* Zn2BiSbN4 in #119: revPBE formation energy per atom 0.59 eV/atom
* Mg2CdZnTe2O2 in #6: r²SCAN formation energy per atom -1.33 eV/atom
* CsKPdF6 in #216: LDA (remark: doubtful: it includes the strain energy of another functional's geometry) formation energy per atom -2.30 eV/atom
* YScIn2N4 in #25: PET-MAD-S 1.6 (machine-learned potential) formation energy per atom -1.01 eV/atom
* Cu2Sb in P4/nmm: PBEsol+D3(BJ) (remark: doubtful: it includes the strain energy of another functional's geometry) formation energy per atom 0.05 eV/atom [measured: formation enthalpy -12 kJ/mol, or -0.04 eV/atom (thermochemical compilation)]
* MnBiSe2I in #12: MACE-MPA-0 (machine-learned potential) formation energy per atom -0.49 eV/atom
* ordered W0.5Mo0.5 in #12: PET-MAD-S 1.6 (machine-learned potential) formation energy per atom 0.00 eV/atom
* Si2CGe in #160: LDA formation energy per atom 0.35 eV/atom